Computed values

At the MACE-MPA-0 (machine-learned potential) level, Si7C (Amm2) (-2% isotropic strain within the (010) plane) shows an energy relative to the unstrained structure of 6.663 meV per atom and an average in-plane stress (tensile positive) of -3.008 GPa.
At the PBEsol level, TaAgGa2 (P4/mmm) shows a V/N of 15.8 Å³ per atom.
According to PET-OMAD-S+D3(BJ) (machine-learned potential), H (Pa-3) (at 4 GPa) has a lowest zone-centre optic mode frequency (negative when imaginary) of -380.7 cm⁻¹.
When AgNCO (Cmcm) is measured, a = 3.88, b = 10.752, c = 5.804 Å (crystal structure redetermination, on the paper's own axes). When unstrained AgNCO (orthorhombic, Cmcm) is measured, the density is 4.107 g/cm³ (single crystal, X-ray density, X-ray diffraction). According to r²SCAN+D3(BJ), AgNCO (Cmcm) (+1% isotropic strain within the (100) plane) has an a of 3.594 Å, a b of 11.03 Å, a lattice constant c of 5.881 Å, a crystallographic density Dx of 4.270 g cm⁻³, an average distance from each atom to its closest neighbor of 1.433 Å and a minimum distance from O to its nearest neighbors of 1.229 Å.
At the PBEsol level, MgAg2GeS4 (I-4) shows a V/N of 21.7 Å³ per atom.
According to PBEsol, Hf4ZnSnN2 (P-6m2) has a compression modulus of 158 GPa.
According to LDA, Ga2NP (R3m) has a V/N of 15.3 Å³ per atom.
According to PET-OMAD-S (machine-learned potential), In2Al2P3As (R3m) (-1.5% isotropic strain within the (0001) plane) (remark: without LO-TO splitting) has a highest Γ-point phonon frequency of 429 cm⁻¹.
According to r²SCAN+rVV10+SOC, Li2HfI6 (R-3) has a V/N of 33.8 Å³ per atom.
At the SCAN level, LiIrTe2 (P63/mmc) (remark: doubtful) shows a direction-averaged hole mass mh (harmonic mean) of 0.481 m0.
According to AM05, Ti6Cd2Cu (Fmmm) (remark: doubtful: it includes the strain energy of another functional's geometry) has an enthalpy of formation of -0.06 eV atom⁻¹.
According to HSE06, MgNi3Ag2 (P-3m1) has a lowest zone-centre optic mode frequency (negative when imaginary) of 98.14 cm⁻¹.
According to DSH, SrGeAs2O8 (C2/m) has a calculated lowest direct bandgap of 7.228 eV.
At the HSE06 level, Ir2CdGa (P4/mmm) shows a V/N of 15.1 Å³ per atom.
At the r²SCAN level, CoIrAg (I4mm) (using the CoNiAg cell parameters) (remark: without LO-TO splitting) shows a highest Γ-point phonon frequency of 288 cm⁻¹.
At the r²SCAN+rVV10 level, Zr2VN3 (C2/m) shows a V/N of 11.3 Å³ per atom.